Simulation summary

crystal & symmetry & system & functional & volume [Å³ per atom] & measured \\
\hline
yttrium orthovanadate & I4$_{1}$/amd & at 3 GPa & DFT-r2SCAN & 13.1 & YVO4 (I41/amd) at ambient pressure: volume 13.28 Å³/atom (diffraction) \\